1. hexagonal Pd2SeTe (space group P-6m2, no. 187), under biaxial strain of -1% in the (11-20) plane: PBE V/N 20 Å³ per atom
2. rhombohedral GaAlN2 (space group R-3m, no. 166): PET-OMAD-S (machine-learned potential) V/N 9 Å³ per atom
3. hexagonal WMoS4 (space group P-6m2, no. 187), under biaxial strain of +2% in the (0001) plane: GFN1-xTB (tight binding) V/N 18 Å³ per atom
4. rhombohedral Mn4SiGe3 (space group R3, no. 146): PBE V/N 13 Å³ per atom
5. Ba3ZrHf2O9 (space group P4/mmm): PBEsol V/N 14 Å³ per atom
6. double perovskite LiSr2ReO6 (space group Fm-3m), +1% uniaxial strain along [111]: PBEsol V/N 12 Å³ per atom
7. rhombohedral LiBS2 (space group R3m, no. 160), P = 2 GPa: PBE V/N 15 Å³ per atom
8. rhombohedral BaSnF6 (space group R-3, no. 148), under biaxial strain of -0.75% in the (0001) plane: PBE V/N 16 Å³ per atom
9. orthorhombic PtNi3Si4 (space group Cmc2_1, no. 36), +1.6% strain applied along the [010] axis: rSCAN V/N 13 Å³ per atom
10. tetragonal KAlF4 (space group I-4m2, no. 119): PET-MAD-S 1.6 (machine-learned potential) V/N 15 Å³ per atom; vs measured: KAlF4 (P4/mbm): volume = 13.05 Å³/atom (diffraction)
11. monoclinic Cu2GaAlO4 (space group C2/m, no. 12): PET-OMat-S (machine-learned potential) V/N 11 Å³ per atom
12. orthorhombic Ga4P3Sb (space group Amm2, no. 38): PET-OMAD-S (machine-learned potential) V/N 22 Å³ per atom
13. MoCo9 (space group P-6m2), +1.6% biaxial strain in the (0001) plane: PBEsol V/N 11 Å³ per atom
14. AlCu (space group R-3m): PBE V/N 14 Å³ per atom; vs measured: AlCu (C2/m): volume = 14.03 Å³/atom (diffraction)
15. orthorhombic ZrTiO4 (space group Cmmm, no. 65): PET-OMat-S (machine-learned potential) V/N 12 Å³ per atom
16. NaLaRuTaO6 (space group F-43m): CHGNet 0.3.0 (machine-learned potential) V/N 13 Å³ per atom
17. tetragonal V2H (space group I4_1/amd, no. 141): r2SCAN V/N 10 Å³ per atom
18. orthorhombic ZnSiO3 (space group Ibam, no. 72), +1.5% strain applied along the [100] axis: PET-OMat-S (machine-learned potential) V/N 14 Å³ per atom; vs measured: unstrained ZnSiO3 (C2/c): volume = 11.05 Å³/atom (diffraction)
19. trigonal SiGe7 (space group P3m1, no. 156): GFN1-xTB (tight binding) V/N 24 Å³ per atom
20. cubic perovskite PbSnO3: optB88-vdW V/N 14 Å³ per atom; vs measured: PbSnO3 (Fd-3m): volume = 15.39 Å³/atom (diffraction)
21. monoclinic ZrPtAs2Cl2 (space group P2/m, no. 10): PBE V/N 23 Å³ per atom
22. ferroelectric LiTaO3 (space group R3c): r2SCAN+SOC V/N 11 Å³ per atom; vs measured: volume = 10.56 Å³/atom (diffraction)
23. rhombohedral Ta2NbTiC3 (space group R3m, no. 160), P = 10 GPa: PBEsol V/N 12 Å³ per atom
24. trigonal CdZnSSe (space group P3m1, no. 156), P = 1 GPa: Stillinger-Weber (force field) V/N 23 Å³ per atom